DFT results

Calculations on Li2CN2 in I4/mmm (under 6 GPa pressure) with PBE0 yield a theoretical band gap of 5.82 eV.
Experimentally, ZrB2 (P6/mmm) at ambient pressure has a volume of 10.18 Å³/atom (diffraction). Calculations on AlB2-type ZrB2 in P6/mmm (under 2.5 GPa pressure) with r²SCAN yield a volume of 10.2 Å^3/atom.